crystal & space group & system & theory & result & measured \\
\hline
Br1 Cd1 Cl2 Rb1 & P4/mmm, tetragonal & - & evGW@r2SCAN & calculated smallest direct gap 5.089 eV & - \\
PbZn3SSe3 & Pmm2 & +1.5% uniaxial strain along [010] & MN12-SX & calculated smallest direct gap 2.140 eV & - \\
orthorhombic MgSiN$_2$ & - & - & HSE06 & calculated smallest direct gap 6.044 eV; hole mass (harmonic mean over directions) 1.324 m_e & MgSiN2 (Pna21): smallest direct gap 6.35 eV (film, optical transmittance) \\
wolframite-type MgWO$_4$ & - & -1% uniaxial strain along [010] & HSE06 & calculated smallest direct gap 5.019 eV; energy relative to the unstrained cell 0.619 meV/atom; uniaxial stress, positive in tension -1.810 GPa & MgWO4 (P2/c): optical gap 4.17 eV (at an unstated temperature, by ultraviolet–visible spectroscopy, on a sample made by solid-state reaction) \\
ordered In$_{0.5}$Ga$_{0.5}$BAs$_2$ & P1, triclinic & +1.5% biaxial strain in the (001) plane & r2SCAN & calculated smallest direct gap 0.314 eV & - \\
Mg2 Sr1 Te3 & P$\bar{3}$m1, trigonal & - & PBEsol & calculated smallest direct gap 1.677 eV & - \\
Cd2 Pb1 S1 Te2 & Imm2, orthorhombic & - & HSE06 & calculated smallest direct gap 1.904 eV & - \\
K3 O4 Sb1 & P$\bar{4}$3n, cubic & -4.5% biaxial strain in the (001) plane & SCAN & calculated smallest direct gap 3.368 eV & - \\
Cs4MgCdSn2 & C2/m & - & r2SCAN+rVV10 & calculated smallest direct gap 0.444 eV & - \\
Br2 Mg1 & I$\bar{4}$2d, tetragonal & - & GW (G₀W₀@r2SCAN) & calculated smallest direct gap 7.170 eV & Br2 Mg1 (P-3m1): band gap 8.2 eV \\
ordered Y$_2$Ga$_{0.5}$In$_{0.5}$N$_3$ & C2/m, monoclinic & - & r2SCAN & calculated smallest direct gap 1.919 eV & - \\
Cd5 Mg2 Se7 & R3m, rhombohedral & - & HSE06 & calculated smallest direct gap 1.879 eV & - \\
Ca1 I6 K2 Pb1 & Fm$\bar{3}$m, cubic & - & LDA & calculated smallest direct gap 2.957 eV & - \\
Hg1 Pb1 S2 & P3m1, trigonal & - & mBJ & calculated smallest direct gap 1.669 eV & - \\
C1 F1 Sr1 & C2/m, monoclinic & -4.5% biaxial strain in the (001) plane & evGW0@r2SCAN & calculated smallest direct gap 6.954 eV & - \\
Hg1 Rb2 Se2 & C2/m, monoclinic & on the lattice of Cs2HgSe2 & GW (G₀W₀@HSE06) & calculated smallest direct gap 3.388 eV & - \\